We ran hybrid DFT (HSE06) on ordered AlP₀.₂₅As₀.₂₅Sb₀.₅ [Cm, no. 8] and found that its calculated direct gap Eg,dir is 1.147 eV.
When magnesium zinc oxide (MgZn₂O₃) [P3m1, no. 156] is calculated with HSE06@PBE, the calculated direct gap Eg,dir is 3.064 eV. Experiment gives MgZn2O3 (alloy, P63mc) a band gap of 3.99 eV (film, optical transmission).